First-principles data

Calculations on a (100) slab of CaAuInGa (space group C2/m) (film 15.6 angstroms in thickness) with BEEF-vdW yield a density of states within about 0.2 eV of the Fermi energy of 0.351 states/eV per atom. With r²SCAN, we obtain for NaGa5S9 (space group P1) (long dopant–dopant distance) (remark: doubtful) a pair interaction energy E_int (negative values indicate attraction) of 1.184 eV. With r²SCAN, we obtain for TiCoAl (space group P6_3/mmc) an a-axis length of 4.172 Å and a unit cell dimension c of 10.71 Å. With HSE06, we obtain for Mg substituting for In (next to 1 As and 3 Sb) in In2Al4AsSb5 (space group P1) (1 in 4) a calculated width of the largest electronic gap close to E_F of 0.796 eV and a calculated highest occupied to lowest unoccupied eigenvalue gap of 0.000 eV. With HSE06, we obtain for substitutional Fe on the Ni site (site 2 of 2) in Ni3V2O8 (space group Cmce) (1-in-6 replacement) a calculated highest occupied to lowest unoccupied eigenvalue gap of 1.970 eV, a total spin magnetic moment of the cell of 14 μB and a max. atomic spin moment m_s of 3.548 μB. Calculations on Te substituting for Mg in Mg2SiO4 (space group Fd-3m) (1 in 8) with PET-OMAD-S (machine-learned potential) yield an energy of substitution of 8.1 eV. Calculations on IrSi (space group P21/c) with SevenNet-l3i5 (machine-learned potential) yield a formation enthalpy of -0.6 eV/atom. Experiment gives IrSi (Pnma) a formation enthalpy of -129 kJ/mol, or -0.667 eV per atom. Calculations on a (001) slab of SrCaInN (space group Cmcm) (film 4.9 angstroms in thickness) with LDA yield a vacuum work function of 2.1 eV. Calculations on substitutional P on the O site (site 1 of 3) in Ba2Hf3O8 (space group C2/m) (1-in-16 replacement) with PBEsol yield a total spin magnetic moment of the cell of 0.998 μB and a max. atomic spin moment m_s of 0.306 μB. With MGGAC, we obtain for LiRuBi2O6 (space group P2_1/c) (remark: not the ground state) a max. atomic spin moment m_s of 2.045 μB. Calculations on a neutral vacant Zn site in Mg4Rh5Zn (space group P4/mmm) (40-atom host supercell) with LDA yield a density of states within about 0.4 eV of the Fermi energy of 0.940 states/eV per atom. Calculations on substitutional Te on the I site (next to 5 Na and 1 Tl) in Na3TlI4 (space group Cmmm) (6.25% Te-doped) with LDA yield a total spin magnetic moment of the cell of 0.995 μB and a max. atomic spin moment m_s of 0.218 μB.